Simulation summary

With Tersoff (force field), we obtain for trigonal SiGe (space group #156) a shear modulus (Hill average) of 56.24 GPa, a Young's modulus (Hill average) of 138.6 GPa, an elastic constant C11 of 169.1 GPa, an elastic constant C12 of 50.17 GPa, an elastic constant C13 of 40.49 GPa and an elastic constant C33 of 176.2 GPa.
Calculations on wurtzite CuCl with PBE+D3(BJ) yield a shear modulus (Hill average) of 8.26 GPa, a Young's modulus (Hill average) of 23.63 GPa, an elastic constant C11 of 64.13 GPa, an elastic constant C12 of 50.32 GPa and an elastic constant C13 of 51.44 GPa. Experiment gives CuCl (F-43m) a shear modulus of 8.9 GPa and a Young's modulus of 24.8 GPa.
Calculations on CoAg3 (space group Pmmm) with EAM (force field) yield a shear modulus (Hill average) of 42.73 GPa, a Young's modulus (Hill average) of 114.8 GPa, a Poisson's ratio (Hill average) of 0.344, a longitudinal speed of sound in a polycrystal of 4.205 km/s, a transverse speed of sound in a polycrystal of 2.052 km/s and an elastic Debye temperature of 274.4 K.
Calculations on Hf2NbTa2C5 (space group Imm2) with PET-OMAD-S (machine-learned potential) yield a shear modulus (Hill average) of 163.7 GPa, a Young's modulus (Hill average) of 408.2 GPa, a Poisson's ratio (Hill average) of 0.247, a longitudinal speed of sound in a polycrystal of 6.199 km/s, a transverse speed of sound in a polycrystal of 3.592 km/s and an elastic Debye temperature of 527.2 K.
Calculations on cubic CdO (space group #216) with r²SCAN yield a shear modulus (Hill average) of 15.47 GPa, a Young's modulus (Hill average) of 44.29 GPa, an elastic constant C11 of 116.2 GPa, an elastic constant C12 of 104.1 GPa, an elastic constant C44 of 28.45 GPa and a Poisson's ratio (Hill average) of 0.432.
Calculations on cubic SrPbO₃ (space group #221) with r²SCAN yield a shear modulus (Hill average) of 67.94 GPa, a Young's modulus (Hill average) of 173.2 GPa, an elastic constant C11 of 253.7 GPa, an elastic constant C12 of 65.46 GPa, an elastic constant C44 of 54.49 GPa and a Poisson's ratio (Hill average) of 0.275.
With MACE-MPA-0 (machine-learned potential), we obtain for trigonal YAl₃Ga₂N₆ (space group #156) a shear modulus (Hill average) of 120.4 GPa, a Young's modulus (Hill average) of 302.9 GPa, an elastic constant C11 of 393.7 GPa, an elastic constant C12 of 123.3 GPa, an elastic constant C13 of 95.74 GPa and an elastic constant C33 of 463.9 GPa.
Calculations on MgLu2Ga (space group Fm-3m) with MACE-MPA-0 (machine-learned potential) yield a shear modulus (Hill average) of 29.41 GPa, a Young's modulus (Hill average) of 75.09 GPa, an elastic constant C11 of 78.00 GPa, an elastic constant C12 of 45.05 GPa, an elastic constant C44 of 43.33 GPa and a Poisson's ratio (Hill average) of 0.277.
With PET-OMat-S (machine-learned potential), we obtain for monoclinic PtPd₂NiSi₄ (space group #6) a shear modulus (Hill average) of 58.23 GPa and a Young's modulus (Hill average) of 155.0 GPa.
Calculations on tetragonal In₂SbAs (space group #115) with GGA-PBE yield a shear modulus (Hill average) of 21.62 GPa, a Young's modulus (Hill average) of 55.35 GPa, an elastic constant C11 of 75.09 GPa, an elastic constant C12 of 18.83 GPa, an elastic constant C13 of 32.02 GPa and an elastic constant C33 of 61.32 GPa.
Calculations on tetragonal Ni₉Sn₂Sb (space group #139) with SevenNet-l3i5 (machine-learned potential) yield a shear modulus (Hill average) of 48.67 GPa, a Young's modulus (Hill average) of 133.5 GPa, an elastic constant C11 of 223.9 GPa, an elastic constant C12 of 140.2 GPa, an elastic constant C13 of 154.8 GPa and an elastic constant C33 of 205.2 GPa.
With MACE-MPA-0 (machine-learned potential), we obtain for orthorhombic ZrV (space group #65) a shear modulus (Hill average) of 22.69 GPa, a Young's modulus (Hill average) of 63.07 GPa, a Poisson's ratio (Hill average) of 0.390, a longitudinal speed of sound in a polycrystal of 4.410 km/s, a transverse speed of sound in a polycrystal of 1.876 km/s and an elastic Debye temperature of 239.6 K.
Calculations on monoclinic Fe₅Ni (space group #12) with MEAM (force field) yield a shear modulus (Hill average) of 69.94 GPa, a Young's modulus (Hill average) of 184.8 GPa, a Poisson's ratio (Hill average) of 0.321, a longitudinal speed of sound in a polycrystal of 5.765 km/s, a transverse speed of sound in a polycrystal of 2.958 km/s and an elastic Debye temperature of 434.5 K.
With r²SCAN, we obtain for CsCl-type RbF a shear modulus (Hill average) of 18.00 GPa, a Young's modulus (Hill average) of 46.57 GPa, an energy relative to the rocksalt structure of 51.99 meV/atom and a Poisson's ratio (Hill average) of 0.293. Experiment gives RbF (NaCl structure, Fm-3m) a Young's modulus of 33.35 GPa (polycrystal, 298 K, Voigt-Reuss-Hill average of single-crystal constants, from single-crystal elastic constants). Experiment gives RbF (rock salt, Fm-3m) a shear modulus of 12.74 GPa (single crystal, 300 K, Hill average from single-crystal constants, ultrasonic pulse) and a Poisson's ratio of 0.299 (295 K, Hill average of single-crystal constants, ultrasonic pulse).
Calculations on YLaAl2O6 (space group P-3m1) with MACE-MPA-0+D3(BJ) (machine-learned potential) yield a shear modulus (Hill average) of 50.65 GPa, a Young's modulus (Hill average) of 136.9 GPa, an elastic constant C11 of 169.7 GPa, an elastic constant C12 of 129.4 GPa, an elastic constant C13 of 138.1 GPa and an elastic constant C33 of 279.7 GPa.
With CHGNet 0.3.0 (machine-learned potential), we obtain for alpha-WC (lattice fixed to that of WN) a shear modulus (Hill average) of 88.68 GPa, a Young's modulus (Hill average) of 245.7 GPa, an elastic constant C11 of 559.5 GPa, an elastic constant C12 of 325.7 GPa, an elastic constant C13 of 230.4 GPa and an elastic constant C33 of 528.8 GPa. Measurements on unstrained WC (P-6m2) find a shear modulus of 265 GPa, a Young's modulus of 710 GPa, a C11 of 720 GPa (single crystal, ultrasonic pulse-echo), a C12 of 254 GPa (single crystal), a C13 of 267 GPa (single crystal) and a C33 of 972 GPa (single crystal).
With PET-MAD-S 1.6 (machine-learned potential), we obtain for monoclinic TaVSe₅ (space group #6) a shear modulus (Hill average) of 16.42 GPa and a Young's modulus (Hill average) of 37.35 GPa.
With PET-MAD-S 1.6 (machine-learned potential), we obtain for hcp Pb (space group P63/mmc) a shear modulus (Hill average) of 5.54 GPa, a Young's modulus (Hill average) of 15.90 GPa, an elastic constant C11 of 54.01 GPa, an elastic constant C12 of 40.09 GPa, an elastic constant C13 of 31.91 GPa and an elastic constant C33 of 58.68 GPa. Experiment gives Pb (fcc, Fm-3m) a shear modulus of 5.5 GPa and a Young's modulus of 16 GPa (298 K).
Calculations on trigonal BiPTe₂ (space group #156) with PBE+D3(BJ) (remark: doubtful) yield a shear modulus (Hill average) of 32.88 GPa, a Young's modulus (Hill average) of 80.87 GPa, an elastic constant C11 of 96.68 GPa, an elastic constant C12 of 22.39 GPa, an elastic constant C13 of 35.29 GPa and an elastic constant C33 of 70.72 GPa.
Calculations on monoclinic B₆P₅As (space group #8) with PET-OMAD-S (machine-learned potential) yield a shear modulus (Hill average) of 127.5 GPa, a Young's modulus (Hill average) of 300.1 GPa, a Poisson's ratio (Hill average) of 0.177, a Vickers hardness (empirical estimate) of 19.25 GPa, a longitudinal speed of sound in a polycrystal of 9.724 km/s and a transverse speed of sound in a polycrystal of 6.092 km/s.
With MACE-MPA-0 (machine-learned potential), we obtain for orthorhombic Ag₁₂Sn₃Sb (space group #25) a shear modulus (Hill average) of 18.42 GPa, a Young's modulus (Hill average) of 50.51 GPa, a Poisson's ratio (Hill average) of 0.371, a longitudinal speed of sound in a polycrystal of 3.097 km/s, a transverse speed of sound in a polycrystal of 1.402 km/s and an elastic Debye temperature of 174.4 K.
Calculations on TaW2Mo (space group F-43m) with PET-OMat-S (machine-learned potential) yield a shear modulus (Hill average) of 105.4 GPa, a Young's modulus (Hill average) of 278.6 GPa, an elastic constant C11 of 419.8 GPa, an elastic constant C12 of 179.5 GPa, an elastic constant C44 of 96.59 GPa and a Poisson's ratio (Hill average) of 0.321.
Calculations on rock-salt LaN (space group Fm-3m) with MACE-MPA-0 (machine-learned potential) yield a shear modulus (Hill average) of 61.67 GPa, a Young's modulus (Hill average) of 158.7 GPa, an elastic constant C11 of 194.0 GPa, an elastic constant C12 of 88.95 GPa, an elastic constant C44 of 68.64 GPa and a Poisson's ratio (Hill average) of 0.287.
Calculations on WCo7 (space group P4/mmm) with SevenNet-l3i5 (machine-learned potential) yield a shear modulus (Hill average) of 94.56 GPa, a Young's modulus (Hill average) of 247.3 GPa, an elastic constant C11 of 282.8 GPa, an elastic constant C12 of 179.0 GPa, an elastic constant C13 of 184.1 GPa and an elastic constant C33 of 270.3 GPa.